## Ca4Bi4O8IBr3 in Cm
HSE06 hybrid DFT results
lattice constant a: 11.36 Å
lattice constant b: 11.19 Å
lattice constant c: 7.015 Å
density: 6.029 g/cm³
mean distance to the nearest neighbour: 2.475 Å
β of the conventional cell: 112.9 °

## In8SeS7 in Pm
r2SCAN meta-GGA results
lattice constant a: 4.729 Å
lattice constant b: 3.985 Å
lattice constant c: 21.41 Å

## BaAgAlGe2 in I-4m2
r2SCAN meta-GGA results
lattice constant a: 4.558 Å
lattice constant c: 10.92 Å

## TiFeSi in P-62m
DFT (PBEsol) results
lattice constant a: 6.341 Å
lattice constant c: 3.261 Å

## KCuS in Pnma
HSE06 hybrid DFT results
lattice constant a: 10.75 Å
lattice constant b: 5.373 Å
lattice constant c: 6.296 Å
density: 2.460 g/cm³
mean distance to the nearest neighbour: 2.497 Å
shortest distance between two atoms: 2.157 Å

## L12 UPb3
DFT (PBEsol) results
remark: not the ground state
lattice constant a: 4.737 Å
observed: a = 4.793 Å (AuCu3 type)

## Mn2PdNi9 in P4/mmm
DFT (PBEsol) results
lattice constant a: 3.535 Å
lattice constant c: 10.61 Å

## W2Fe3Al2 in R3m
r2SCAN meta-GGA results
lattice constant a: 4.051 Å
lattice constant c: 19.64 Å

## Fe2NiAl3 in P4/mmm, Pb substituting for Al (next to 6 Al and 8 Fe), 1 in 12
DFT (PBEsol) results
lattice constant a: 2.891 Å
lattice constant c: 8.549 Å
mean distance from the doped site to its 14 nearest neighbours: 2.700 Å
change in volume per atom: 3.274 %

## NbV2Al in Fm-3m, Nb-site Mo, 1 in every 8 substituted
DFT (PBEsol) results
lattice constant a: 6.169 Å
mean distance from the doped site to its 8 nearest neighbours: 2.629 Å
change in volume per atom: -0.832 %

## 6H-zinc sulfide, Zn-site Be (site 2 of 3), 1 in every 18 substituted
r2SCAN meta-GGA results
lattice constant a: 3.787 Å
lattice constant c: 18.58 Å
mean distance from the doped site to its 4 nearest neighbours: 2.156 Å
change in volume per atom: -1.534 %

## Fe2CoAl in Pmmm, Al-site Si, 1 in every 8 substituted
DFT (PBEsol) results
lattice constant a: 2.809 Å
lattice constant b: 3.928 Å
lattice constant c: 3.987 Å
mean distance from the doped site to its 8 nearest neighbours: 2.382 Å
change in volume per atom: -0.745 %

## TaPtCuZn in F-43m, Ni substituting for Pt, 1 in 8
r2SCAN meta-GGA results
lattice constant a: 6.140 Å
mean distance from the doped site to its 8 nearest neighbours: 2.576 Å
change in volume per atom: -1.256 %

## Pb2STe in R3m
HSE06 hybrid DFT results
lattice constant a: 4.306 Å
lattice constant c: 24.02 Å
density: 7.413 g/cm³
mean distance to the nearest neighbour: 2.944 Å
shortest distance between two atoms: 2.829 Å

## Fe3Sn, slab model of the (10-10) surface, with a thickness of about 9 Å
DFT (PBEsol) results
lattice constant a: 4.253 Å
lattice constant b: 5.352 Å
mean distance to the nearest neighbour: 2.452 Å
height between the outermost atoms: 7.933 Å

## orthorhombic magnesium silicon nitride, Si-site vanadium, 1 in every 8 substituted
r2SCAN meta-GGA results
lattice constant a: 5.336 Å
lattice constant b: 6.458 Å
lattice constant c: 5.009 Å
mean distance from the doped site to its 4 nearest neighbours: 1.868 Å
change in volume per atom: 1.769 %

## Cu3AsSe4 in I-42m
r2SCAN meta-GGA results
lattice constant a: 5.566 Å
lattice constant c: 11.05 Å
observed: a = 5.57, c = 10.957 Å (298 K)

## Cd2Zn3O5 in Imm2, Zn-site Al (site 1 of 2), 1 in every 9 substituted
r2SCAN meta-GGA results
lattice constant a: 3.307 Å
lattice constant b: 16.77 Å
lattice constant c: 4.800 Å
mean distance from the doped site to its 4 nearest neighbours: 1.795 Å
change in volume per atom: -0.582 %

## ilmenite-type zinc metasilicate, Zn-site Pt, 12.5% Pt-doped
HSE06 hybrid DFT results
lattice constant a: 4.752 Å
lattice constant c: 14.05 Å
mean distance from the doped site to its 3 nearest neighbours: 2.142 Å
change in volume per atom: 2.104 %

## Mg3Zn8Ga in Cm
DFT (PBEsol) results
lattice constant a: 8.898 Å
lattice constant b: 5.137 Å
lattice constant c: 8.873 Å

## Nb2IrRh in P4/mmm
r2SCAN meta-GGA results
lattice constant a: 4.039 Å
lattice constant c: 3.858 Å

## Na4SnSe4 in P-421c
DFT (PBEsol) results
lattice constant a: 8.128 Å
lattice constant c: 7.252 Å
density: 3.650 g/cm³
mean distance to the nearest neighbour: 2.704 Å
shortest distance between two atoms: 2.544 Å
observed: a = 8.167 Å (single crystal, 296 K, single-crystal X-ray diffraction); Na4SnSe4 (tetragonal): density = 3.607 g/cm³ (single crystal, calculated from X-ray cell)

## K2NaSbCl6 in R3
HSE06 hybrid DFT results
lattice constant a: 7.504 Å
lattice constant c: 18.58 Å

## RbKAgP in Amm2, Rb-site Ca, 1 in every 8 substituted
r2SCAN meta-GGA results
lattice constant a: 5.970 Å
lattice constant b: 10.03 Å
lattice constant c: 7.768 Å
mean distance from the doped site to its 15 nearest neighbours: 3.682 Å
change in volume per atom: -2.503 %

## LaGaSe2 in Pmn21
r2SCAN meta-GGA results
lattice constant a: 4.333 Å
lattice constant b: 7.828 Å
lattice constant c: 5.915 Å

## Hg2ZnTe3 in P3m1, Li substituting for Hg (site 1 of 2), 1 in 8
r2SCAN meta-GGA results
lattice constant a: 4.484 Å
lattice constant c: 11.16 Å
mean distance from the doped site to its 4 nearest neighbours: 2.697 Å
change in volume per atom: -2.190 %

## hexagonal Ge2Bi2Te5 in P-3m1, As substituting for Te (next to 3 Bi and 3 Ge), 1 in 20
r2SCAN+rVV10 results
lattice constant a: 4.267 Å
lattice constant c: 17.38 Å
mean distance from the doped site to its 6 nearest neighbours: 2.905 Å
change in volume per atom: -2.100 %

## Mo2SSeTe2, Se-site Cl in a sheet, 1 in every 6 substituted
r2SCAN meta-GGA results
lattice constant a: 3.401 Å
lattice constant b: 5.867 Å
height between the outermost atoms: 3.803 Å
mean distance from the doped site to its 3 nearest neighbours: 2.478 Å
change in area per atom: 0.449 %

## Ca2CuFeO3S, slab model of the (100) surface, with a thickness of about 8 Å
DFT (PBEsol) results
lattice constant a: 3.746 Å
lattice constant b: 14.78 Å
mean distance to the nearest neighbour: 2.074 Å
height between the outermost atoms: 6.350 Å

## Ca2CoNaN in P4/mmm
r2SCAN meta-GGA results
lattice constant a: 5.181 Å
lattice constant c: 3.589 Å
density: 3.035 g/cm³
mean distance to the nearest neighbour: 2.384 Å
mean distance from Ca to its 2 nearest neighbours: 2.591 Å

## In2Al4N3P3 in Cm
r2SCAN meta-GGA results
lattice constant a: 18.59 Å
lattice constant b: 3.521 Å
lattice constant c: 6.072 Å
β of the conventional cell: 90.21 °

## Pd3Al in P4/mbm, Ga substituting for Al, 1 in 8
r2SCAN meta-GGA results
lattice constant a: 5.367 Å
lattice constant c: 4.055 Å
mean distance from the doped site to its 8 nearest neighbours: 2.606 Å
change in volume per atom: 0.186 %